Simulation summary

SrPbCrNbO6 [No. 216] by r2SCANh => magnetization M 0.3 μB per atom
MgCNi3 [No. 221] by GGA-PBE => E_f -0.2 eV per atom
ordered AlSe0.75S0.25 [No. 156] by PBE+D3(BJ) => crystal density 3.295 g/cc, avg. NN distance r_NN 2.420 Å, cell parameter a 3.688 Å, lattice parameter c 16.12 Å, mean Al-site bond distance (CN = 4) 2.456 Å
SnSeS, isolated sheet by GGA-PBE (remark: doubtful) => CBM depth below vacuum 5.3 eV
Cu2O (cuprous oxide) [No. 224], under uniaxial strain of +3% in the [111] direction by PET-OMat-S (machine-learned potential) => volume per atom 13 A^3/atom; vs lab value: unstrained Cu2O (Pn-3m): volume 12.96 Å³/atom (diffraction)
beta-NaFeO2-type zinc germanium nitride, +1.5% (001) biaxial strain by PBE+D3+U => strain energy per atom 5.398 meV atom⁻¹, average in-plane stress (tensile positive) 5.460 GPa
VW2MoS8 [No. 156], at 1 GPa by PBE+D3(BJ) => magnetization M 0.1 μB per atom
Ba2AlTaO6 [P4/mmm], +2% biaxial strain in the (001) plane, other dimensions held by GGA-PBEsol => strain energy per atom 12.78 meV atom⁻¹, average in-plane stress (tensile positive) 7.888 GPa
Sr2HfPbO6 [No. 225], at 4.5 GPa by optB88-vdW (remark: doubtful) => average electron effective mass 0.34 mₑ
SbNbS4 [No. 187] by rVV10 => volume per atom 22 A^3/atom
ScInGaBN4 [No. 10] by WC => calculated minimum direct band gap 1.579 eV
CoPtPdAg [No. 47] by GGA-PBE => crystal density 12.89 g/cc, avg. NN distance r_NN 2.727 Å, cell parameter a 3.809 Å, lattice constant b 3.903 Å, lattice parameter c 4.059 Å, mean Ag-site bond distance (CN = 12) 2.775 Å
tistarite (titanium(III) oxide), +0.5% (10-10) biaxial strain by LDA (remark: doubtful) => density of states N(E) averaged over approximately E_F ± 0.2 eV 0.405 states/eV per atom
CdMnS2 [No. 8], under uniaxial strain of +2.4% in the [100] direction by PBE+U => magnetization M 0.0 μB per atom
PdPtS2 [Pmm2] by MACE-MPA-0 (machine-learned potential) => arithmetic mean of the Voigt and Reuss shear moduli 25.64 GPa, Young's modulus E in the Hill approximation 71.27 GPa, VRH Poisson's ratio 0.390, longitudinal wave speed c_L in a polycrystal 4.236 km s⁻¹, polycrystalline transverse sound velocity 1.801 km s⁻¹, θ_D from the mean sound velocity 226.4 K
L10 iron platinum, +1% (001) biaxial strain by LDA => volume per atom 13 A^3/atom; vs lab value: unstrained FePt (P4/mmm): volume 13.80 Å³/atom (diffraction)
TiTaO4 [No. 65] by HSE => largest single-site spin moment (m_max) 0.516 Bohr magnetons
A15 trivanadium silicide [No. 223], +1.5% (001) biaxial strain by GGA-PBEsol (remark: doubtful: the average over energy may be far from the value at the Fermi level itself, and can even change the other way) => density of states N(E) averaged over approximately E_F ± 0.2 eV 1.393 states/eV per atom
PbSb2Se2Te2, isolated sheet by HSE (remark: doubtful: the step to a band edge, which was taken from another method's bands, may not hold here) => CBM depth below vacuum 5.2 eV
CrGa4 [No. 12], +2% equibiaxial strain in (001), other strain components zero by GGA-PBEsol => density of states N(E) averaged over approximately E_F ± 0.4 eV 0.512 states/eV per atom, largest single-site spin moment (m_max) 2.811 Bohr magnetons
rocksalt cadmium telluride [No. 225] by GGA-PBE => crystal density 6.927 g/cc, avg. NN distance r_NN 3.064 Å, cell parameter a 6.128 Å, mean Cd-site bond distance (CN = 6) 3.064 Å; vs lab value: CdTe (phase not stated): density 5.87 g/cm³ (4 K)
TiSiO4 [Cmmm] by LAK => average electron effective mass 0.95 mₑ
La2O3 (lanthanum oxide) [No. 115] by GGA-PBEsol => calculated E_gap 2.2 eV; vs lab value: La2O3 (P-3m1): band gap 5.9 eV
AgLiSb2F12 [R-3m] by GGA-PBEsol => volume per atom 17 A^3/atom